Calculated properties

the (11-20) BaCaF4 surface (R-3m, #166) (4.2 Å thick layer) was studied in PW91, where its ionization energy equals 6.46 eV.

A neutral Mg vacancy (V_Mg) (site 3 of 4) in Mg4SeTe3 (P3m1, #156) (32-atom supercell, -1% in-plane biaxial strain, (0001)-oriented in the ordered crystal's frame, pure-element reservoirs) was studied in DFT (LDA), where its formation energy E_f equals 4.73 eV.

Within DFT (LDA), a sheet of 4H-cadmium iodide (2-layer stack) is found to have an electron affinity (EA) of 4.15 eV.

Within PW91, TaCu (R-3m) is found to have a mean density of states in a window of roughly ±0.4 eV centred on EF of 0.745 states/eV per atom.

A sheet of Ga6Te2SeS3 was studied in MACE-MPA-0 (machine-learned potential), where its heat of formation equals -0.55 eV per atom.

A (100) film of W3Mo2 (about 13 Å thick ({211} on the underlying cubic axes), with Ru for the outermost W) was studied in r2SCAN+rVV10, where its mean density of states in a window of roughly ±0.2 eV centred on EF equals 0.855 states/eV per atom.

Within DFT-PBEsol, Ga8GeAs7 (Fmm2, #42) (closely spaced dopants) (remark: doubtful) is found to have an energy of the pair relative to the two isolated defects of 0.198 eV.

Within vdW-DF2, the (001) TaSTe surface (I-4m2, #119) (10.4 Å thick layer) is found to have a calculated energy gap of 0.00 eV.

Within PET-MAD-S 1.6 (machine-learned potential), LaRu3B2 (P6/mmm, #191) is found to have a mean atomic volume of 13.6 Å^3/atom. Experimentally, it has a volume of 13.63 Å³/atom (diffraction).

PdSe (P63/mmc) was studied in DFT-PBE, where its cell length a equals 3.878 Å, its lattice parameter c equals 5.766 Å, its ρ equals 8.199 g cm⁻³, its average nearest-neighbour interatomic distance equals 2.663 Å and its min. internuclear distance equals 2.663 Å. As measured, PdSe (P42/m) has a density of 7.8 g/cm³.

Within LAK, the (010) marcasite-type iron diphosphide surface (Pnnm, #58) (16.8 Å thick layer) (remark: doubtful) is found to have an ionization energy of 5.54 eV.

Within DFT-PBEsol, the (100) WIrO4 surface (P-421m, #113) (6.9 Å thick layer) is found to have an average nearest-neighbour interatomic distance of 1.895 Å, a separation of the film's two opposite outermost atomic planes of 6.737 Å and a min. internuclear distance of 1.815 Å.

A neutral B vacancy (V_B) (site 2 of 2) in FeNiB2 (Amm2, #38) (cell size N_atoms = 24) was studied in DFT-PBE, where its mean density of states in a window of roughly ±0.4 eV centred on EF equals 0.477 states/eV per atom, its spin polarization around the Fermi energy equals -13.91 %, its M_tot per cell equals 5.655 μB and its maximum atom-resolved spin moment equals 1.466 μB.

Ca replacing Sr (Ca_Sr) (next to 5 P and 1 Sn) in Sr4Sn2BiSbP4 (Fmm2, #42) (sublattice concentration 1/8) was studied in DFT-PBE, where its energy of substitution equals 0.14 eV.

Within CHGNet 0.3.0+D3(BJ) (machine-learned potential), a sheet of 4H-tin disulfide (4-layer stack) is found to have a cleaving energy of 0.37 J/m^2.

Ga4AlAs5 (Cm) was studied in PET-OMat-S (machine-learned potential) (remark: without LO-TO splitting), where its highest Γ-point phonon frequency equals 348 cm^-1.

A neutral H interstitial in RhO2 (P42/mnm) (24-atom cell) was studied in DFT (r2SCAN), where its maximum host-atom displacement equals 0.296 Å.

ZnSiBi2 (R3m, #160) was studied in PET-MAD-S 1.6 (machine-learned potential), where its K0 equals 42 GPa.

Within DFT-PBE, the (010) fergusonite yttrium niobate surface (11.1 Å thick layer) is found to have a surface energy γ of 1.00 J/m^2.

A neutral N vacancy in Al2NP (R3m) (28-atom cell) was studied in DFT-PBEsol, where its average outward movement of the atoms coordinating the defect site equals 0.049 Å and its maximum host-atom displacement equals 0.565 Å.

Within DFT (LDA), Ga2AlAs3 (Imm2) is found to have a calculated largest energy gap near the Fermi level of 0.717 eV and a calculated occupied-unoccupied gap of 0.717 eV.

the (001) tetragonal copper(I) sulfide surface (13.0 Å thick layer) was studied in DFT-PBEsol, where its electron affinity (EA) equals 3.65 eV. Experiment gives Cu2S (phase not stated) an electron affinity of 4.3 eV.

Neutral interstitial W (W_i) in TaWS3Te (P3m1, #156) (cell size N_atoms = 24) was studied in rev-vdW-DF2, where its maximum host-atom displacement equals 3.046 Å.

Within DFT-PBEsol, Ti3Co3Ge2Si (P-6, #174) is found to have a cell length a of 6.033 Å and a lattice parameter c of 3.726 Å.